C16H10Cu3N7S3 (P1): theory against experiment

Volume. Calculations give 12 Å³/atom with r2SCAN+rVV10. Measurements give 12.88 Å³/atom (293 K, diffraction).